Compound  Symmetry  System  Functional  Result  measured
zuktamrurite (FeP₂)  -  -  r2SCAN  hole effective mass in the heaviest direction 2.925 m_e; splitting between the top two valence bands at the VBM 0.02 eV; complexity factor N_v*K* for electrons 2.3  -
LiNbO3-type LiOsO3  R3c  -  r2SCAN  largest atom-resolved magnetic moment 1.03 μB; net magnetization 0.00 T; E(lowest non-FM order) − E(FM) -229 meV per magnetic atom  -
N₄Ta₃  Pm3̄m, cubic  temperature: 300  PET-OMAD, anharmonic (SCPH), static frequency at 300 K (on a structure that the potential relaxed and DFT didn't)  lowest static optical phonon frequency at Γ (SCPH, ML potential, 300 K) 106 cm^-1  -
InBi  P4/nmm  -  LDA  V/N 28.5 Å³ per atom  volume 29.88 Å³/atom (diffraction)